Simulation summary

Fe2CoMn (P4/mmm) by PBEsol -> formation energy 0.06 eV/atom
A15 V3Sn (Pm-3n) by PBE+D2 -> density of states within about 0.2 eV of the Fermi level 1.490 states/eV per atom
ZnHg2MgSe4 (C2) by HSE06 (remark: doubtful: it includes the strain energy of another functional's geometry) -> energy relative to the Pmm2 order -0.711 meV/atom
TiZrHf2S8 (P-42m), at p = 10 GPa by MACE-MPA-0 (machine-learned potential) -> volume 18.6 Å³/atom
MgNaBO3 (C2/c), [100] axis strained uniaxially by -0.5% by PBE -> lattice constant a 5.032 Å, lattice constant b 8.890 Å, lattice constant c 5.583 Å, density 2.861 g/cm³, mean distance to the nearest neighbour 1.692 Å, shortest distance from Mg to its first shell of neighbours 2.088 Å [observed: MgNaBO3 (C2/c): a = 5.013, b = 8.801, c = 5.528 Å (295 K, powder X-ray diffraction, on the paper's own axes)]
AuPtCs2H6 (Fm-3m) by revPBE -> density of states within about 0.2 eV of the Fermi level 0.177 states/eV per atom
tetragonal FeZr2 by SCAN -> density of states within about 0.2 eV of the Fermi level 0.843 states/eV per atom
PtFeSe2 (P-3m1) by MACE-MPA-0 (machine-learned potential) -> lowest optical phonon at the zone centre (negative if imaginary) -43.37 cm⁻¹
CdS (P3m1) by LDA -> theoretical smallest direct gap 0.777 eV [observed: CdS (wurtzite, P63mc): band gap 2.42 eV (at Γ)]
WTiO5 (Pmn2_1) by PBE -> volume 13.5 Å³/atom
HgCuSBr (Pmma), ε_biax = +1% in the (100) plane by PET-MAD-S 1.6 (machine-learned potential) -> volume 24.4 Å³/atom [observed: unstrained HgCuSBr (Pmma): volume 23.77 Å³/atom (diffraction)]
RbNa2Ni3F9 (P63/mmc) by r²SCAN -> magnetic moment 0.00 μB/atom
Al2LuLaO6 (I-42m) by SevenNet-0 (machine-learned potential) -> volume 10.6 Å³/atom
hausmannite (Mn3O4), ε_biax = +2% in the (100) plane by SevenNet-0 (machine-learned potential) (remark: not the ground state) -> volume 12.2 Å³/atom [observed: unstrained Mn3O4 (I41/amd): volume 11.22 Å³/atom (diffraction)]
TaScP2 (P3m1) by PET-MAD-S 1.6 (machine-learned potential) -> bulk modulus 129 GPa
CdSiMoO6 (P312) by HSE06@PBE -> theoretical band gap 3.62 eV